Calculated properties

rhombohedral Pu3CaRb4O8 (R-3m, #166) by r²SCAN -> net spin moment 0.88 μ_B/atom
orthorhombic plutonium monosilicide (Pnma, #62) by r²SCAN -> net spin moment 2.96 μ_B/atom [observed: saturation moment per atom = 0.165 μB (saturation magnetisation)]